DFT results

We ran r²SCAN on Ge2Sb [Cmcm] and found that its elastic shear modulus is 16 GPa and its Young modulus is 40 GPa.
We ran r²SCAN on Co2AlSb [P4/mmm] (remark: the magnetic order is undecided) and found that its magnetic moment per atom is 0.00 μ_B/atom.
When orthorhombic Al2BeO4 [Pnma] is calculated with r2SCAN+U, the V/N is 8.1 Å³/atom. Experimentally, it has a volume of 8.12 Å³/atom (298 K, diffraction).
We ran r²SCAN on the (210) surface of CoNiB2 [P21/m] (no spin) and found that its surface energy σ is 1.81 J/m^2.